Task: estimate the GFN1-xTB (tight binding) result for GaAlP2 (P3m1) (remark: without LO-TO splitting).
Answer: highest zone-center phonon 393 cm⁻¹

Task: estimate the revPBE result for orthorhombic LiGaO₂ (Pna2₁) (remark: doubtful: it includes the strain energy of another functional's geometry).
Answer: formation energy -1.75 eV per atom

Q: What does r²SCAN give for BaSrPb2O6 (P4/mmm) (remark: doubtful)?
A: The density of states within about 0.2 eV of the Fermi level is 0.107 states/eV per atom.

Task: estimate the GFN1-xTB (tight binding) result for Ga5NAs4 (R3m).
Answer: volume 21.7 Å³ per atom

Task: estimate the MACE-MPA-0 (machine-learned potential) result for Ba2AlTaO6 (P4/mmm) (remark: without LO-TO splitting).
Answer: highest zone-center phonon 657 cm⁻¹

Task: estimate the MACE-MPA-0 (machine-learned potential) result for rhombohedral InAlO₃ (R32) (+1.6% biaxial strain in the (11-20) plane).
Answer: volume 11.1 Å³ per atom

Task: estimate the PBE result for rhombohedral Zr₆CN₃ (R3) (-3% biaxial strain in the (0001) plane).
Answer: calculated band gap 0.00 eV

Task: estimate the PBEsol result for rhombohedral HfZr₃C₃N (R3m) (+0.8% biaxial strain in the (0001) plane).
Answer: density of states within about 0.2 eV of the Fermi level 0.168 states/eV per atom, energy relative to the unstrained cell 2.501 meV/atom and mean in-plane stress, positive in tension 4.224 GPa

Q: What does PBE give for cubic TiW (Pm3̄m) (+2.4% uniaxial strain along [111])?
A: The density of states within about 0.2 eV of the Fermi level is 1.704 states/eV per atom, the mean Fermi velocity is 4.343 10⁵ m/s, the energy relative to the unstrained cell is 4.381 meV/atom and the uniaxial stress, positive in tension is 3.667 GPa.

Q: What does PBEsol give for MgLaHg2 (Fm-3m) (+2% uniaxial strain along [110])?
A: The density of states within about 0.2 eV of the Fermi level is 0.503 states/eV per atom and the mean Fermi velocity is 7.078 10⁵ m/s.

Task: estimate the GW (G₀W₀@PBE) result for PbMgSeTe (P3m1).
Answer: calculated band gap 1.41 eV

Task: estimate the WC result for monoclinic Mo₆C₅ (C2/m).
Answer: volume 11.2 Å³ per atom

Task: estimate the HSE06 result for triclinic ScInSnSiO₇ (P1).
Answer: calculated band gap 4.59 eV

Task: estimate the PBEsol result for tetragonal Ba₂SnZrO₆ (P4/mmm).
Answer: electron effective mass 0.31 electron masses

Task: estimate the PBE result for FePt6Zn5B3 (Cmcm).
Answer: magnetic moment 0.20 μB per atom

Task: estimate the r2SCAN+rVV10 result for Mo3SnTe8 (P-6m2).
Answer: formation energy -0.18 eV per atom

Task: estimate the r²SCAN result for Pb6ZnSe7 (R-3m) (remark: doubtful: it includes the strain energy of another functional's geometry).
Answer: formation energy -0.62 eV per atom

Task: estimate the PBEsol result for Cu3TeS3Cl (R3m) (+3% biaxial strain in the (0001) plane, other dimensions held).
Answer: mean distance to the nearest neighbour 2.323 Å, shortest distance from Cl to its first shell of neighbours 2.460 Å and longest distance from Cl to its first shell of neighbours 2.460 Å

Q: What does r²SCAN give for antiperovskite MgCNi₃ (at 9 GPa)?
A: The density of states within about 0.2 eV of the Fermi level is 0.823 states/eV per atom.

Q: What does PBEsol give for hexagonal IrCo₃ (P6̄m2) (+2% biaxial strain in the (0001) plane)?
A: The volume is 11.9 Å³ per atom.

Q: What does PBE give for cubic Ba₂TiSnO₆ (Fm3̄m) (+2.25% biaxial strain in the (110) plane)?
A: The energy relative to the unstrained cell is 12.30 meV/atom and the mean in-plane stress, positive in tension is 6.319 GPa.

Q: What does HSE06@PBE give for monoclinic In₃Ga₂Al₃N₈ (Pm)?
A: The calculated smallest direct gap is 2.269 eV.

Q: What does PBEsol give for Cu2ZnSnS4 (I-4) (-1% biaxial strain in the (001) plane)?
A: The volume is 19.4 Å³ per atom.
In experiments on unstrained Cu2ZnSnS4 (I-4), the volume is 20.02 Å³/atom (293 K, diffraction).

Q: What does MACE-MPA-0 (machine-learned potential) give for rhombohedral NaNO₃ (R3m)?
A: The volume is 13.1 Å³ per atom.
Experimentally, NaNO3 (R-3c) has a volume of 12.69 Å³/atom (diffraction).